Simulation summary

Formula	Symmetry	System	Functional	Remark	Highest Γ-point phonon frequency [1/cm]	lab value
ZnGa₃	P-6m2	fixed ZnAl₃ cell	HSE06	without LO-TO splitting	187	-
zinc(II) sulfide	P6₃mc	-	r2SCAN	without LO-TO splitting	342	ZnS (F-43m): highest zone-centre phonon 277 cm⁻¹ (Raman scattering at room temperature)